DFT results

RuNiTi2 (P4/mmm) by PET-OMat-S (machine-learned potential) → B_0 175 GPa
NbTaY2O8 (No. 3) by SevenNet-0 (machine-learned potential) → B_0 128 GPa
SnGe7 (P3m1) by GFN1-xTB (tight binding) → B_0 67 GPa
InSbSeTe2 (No. 160) by PET-MAD-S 1.6+D3(BJ) (machine-learned potential) → B_0 31 GPa
Mg2HfSiO6 (R3), on the lattice of Mg2TiSiO6 by MACE-MPA-0 (machine-learned potential) → B_0 188 GPa
ScN (F-43m), on the lattice of InN by GGA-PBE → B_0 95 GPa; vs observed: ScN (Fm-3m): bulk modulus 221 GPa (powder, synchrotron XRD in a diamond anvil cell to 53.9 GPa)
BaLi2Se2 (I4/mmm) by GGA-PBE → B_0 37 GPa
NbMoCN (No. 156) by PET-OMAD-S (machine-learned potential) → B_0 317 GPa
Al3CoIr2 (No. 12) by SevenNet-0 (machine-learned potential) → B_0 198 GPa
AlP (R-3m) by GFN1-xTB (tight binding) → B_0 56 GPa; vs observed: AlP (F-43m): bulk modulus 95 GPa
SiSn (P63mc) by GGA-PBEsol → B_0 62 GPa
Sn5Ge3Pb4 (No. 156) by MACE-MPA-0 (machine-learned potential) → B_0 33 GPa
LiFe3 (No. 221) by GGA-PBEsol → B_0 147 GPa
Mg2SnSiN4 (I-4) by GGA-PBEsol → B_0 152 GPa
3R-WS2 by SevenNet-l3i5+D3(BJ) (machine-learned potential) → B_0 64 GPa; vs observed: WS2 (P63/mmc): bulk modulus 61 GPa
MgPbO2 (P4mm) by rev-vdW-DF2 → B_0 33 GPa
AlB2N2P (No. 156) by MACE-MPA-0 (machine-learned potential) → B_0 211 GPa
CoPtNi6 (P4/mmm) by SevenNet-l3i5 (machine-learned potential) → B_0 233 GPa
PbGe7 (Amm2) by PET-MAD-S 1.6 (machine-learned potential) → B_0 54 GPa
wurtzite CdTe (P63mc) by r²SCAN → B_0 40 GPa; vs observed: CdTe (F-43m): bulk modulus 42.9 GPa
ZrTiC2 (No. 123) by GGA-PBE → B_0 229 GPa
MoZrSi2 (No. 166) by GGA-PBE → B_0 141 GPa
Ge5SnN8 (I-4) by SevenNet-l3i5+D3(BJ) (machine-learned potential) → B_0 176 GPa
AlGa4As5 (No. 119) by DFT-LDA → B_0 74 GPa
ZrHfCN (No. 123) by PET-OMAD-S (machine-learned potential) → B_0 237 GPa
Zn2CdTe3 (No. 20) by bond-order (force field) → B_0 48 GPa
GeSi11 (C222) by PET-OMat-S (machine-learned potential) → B_0 97 GPa
LaAg4Ba (No. 216) by PET-MAD-S 1.6 (machine-learned potential) → B_0 50 GPa
Te (No. 221) by SevenNet-0 (machine-learned potential) → B_0 49 GPa; vs observed: Te (hexagonal, P3121): bulk modulus 23.02 GPa
Ga5Al3Se6S2 (P3m1) by SevenNet-0+D3(BJ) (machine-learned potential) → B_0 28 GPa
Sn4Pb2S3Se3 (No. 10) by MACE-MPA-0 (machine-learned potential) → B_0 50 GPa
CoMnTe2 (No. 164) by PET-OMat-S (machine-learned potential) → B_0 51 GPa